DFT results

monoclinic ordered MoSe0.75Te1.25 [Pm] (-2% biaxial strain in the (001) plane) was studied in PBE+D3(BJ), where its computed energy gap equals 0.00 eV.
Mo (+2.4% biaxial strain in the (001) plane, other dimensions held) was studied in PET-OMAD-S (machine-learned potential), where its energy difference ΔE with respect to the unstrained lattice equals 31.34 meV atom⁻¹ and its average in-plane normal stress (+ tensile, − compressive) equals 12.99 GPa.
Within HSE06@PBE, trigonal HfSnS4 [P3m1] (+0.75% shear strain between [1-100] and [11-20]) is found to have a computed energy gap of 1.99 eV.
rhombohedral Y2CoAgBi2 [R3m] (+2% biaxial strain in the (0001) plane) was studied in MACE-MPA-0 (machine-learned potential), where its V/N equals 25.3 Å³/atom.
Within r²SCAN, a nanosheet of AgCrP2Se6 (+3.6% uniaxial strain in its plane, at right angles to a shortest lattice vector) is found to have a computed energy gap of 1.07 eV.
Within GGA-PBEsol, CsSrI3 [Cm] is found to have an electron band mass of 0.33 m₀.
Within PET-MAD-S 1.6 (machine-learned potential), half-Heusler HfPtGe [F-43m] is found to have a ΔEf of -1.06 eV per atom.
monoclinic AlB5P6 [Cm] (-1.6% uniaxial strain along [100]) was studied in GGA-PBE, where its lattice parameter a equals 5.685 angstrom, its b equals 10.05 angstrom, its lattice constant c equals 5.761 angstrom, its ρ_calc equals 2.846 g cm⁻³, its average nearest-neighbor distance equals 1.994 angstrom and its d_min(P–first shell) equals 1.944 angstrom.
monoclinic ordered In0.375Al0.625Sb [Cm] was studied in HSE06@PBE, where its computed smallest valence-to-conduction band gap at the same k-point equals 1.423 eV.
Within GGA-PBE, tetragonal NdBi2O4Br [P4/mmm] is found to have a magnetic moment per atom of 0.37 μB per atom.
Within PET-OMAD-S+D3(BJ) (machine-learned potential), antifluorite Li2O is found to have a G_VRH of 79.24 GPa, a modulus of elasticity (Hill average) of 185.3 GPa, an elastic modulus C11 of 227.1 GPa, an elastic modulus C12 of 26.45 GPa, an elastic modulus C44 of 67.64 GPa and a Poisson's ratio (Hill) of 0.169. As measured, it has a Young's modulus of 140 GPa (ceramic), a C11 of 202 GPa (300 K, inelastic neutron scattering), a C12 of 21.5 GPa (300 K, inelastic neutron scattering) and a C44 of 59 GPa (300 K, inelastic neutron scattering).
Within GGA-PBEsol, monoclinic Y6ScGaN8 [C2/m] (-3% uniaxial strain along [010]) is found to have a largest N–ligand distance in the first coordination shell of 2.505 angstrom and a mean transverse normal strain of 0.814 %.
Within MACE-MPA-0 (machine-learned potential), orthorhombic BaFe2P2I2 [Immm] (+1% uniaxial strain along [100], other dimensions held) (remark: doubtful: it relaxed to a cell whose proportions differ from the given one's by over 8%) is found to have an energy difference ΔE with respect to the unstrained lattice of 0.605 meV atom⁻¹ and a uniaxial stress (+ tensile, − compressive) of 0.607 GPa.
CoNi2Si6 [P-3m1] was studied in GGA-PBE, where its V/N equals 13.1 Å³/atom.
Within GGA-PBE, rutile SnO2 (+1.5% biaxial strain in the (001) plane) (remark: doubtful) is found to have an energy difference ΔE with respect to the unstrained lattice of 4.157 meV atom⁻¹.
Within SevenNet-l3i5 (machine-learned potential), ScPb2NbO6 [Amm2] is found to have a V/N of 14.4 Å³/atom.